- CsBiTiS4 (space group P2_1, #4): r2SCAN+rVV10 volume 29.1 Å³ per atom
- cobalt monoboride (CoB) (space group P2_13, #198): DFT (r2SCAN) ΔEf -0.01 eV atom⁻¹
- BiF3 (space group Pnma): r2SCAN+rVV10 ΔEf -2.67 eV atom⁻¹; vs experiment: formation enthalpy -899.6 kJ/mol (solution calorimetry)
- Ba3Zr3O6N2 (space group C2/m, #12): DFT (r2SCAN) volume 15.6 Å³ per atom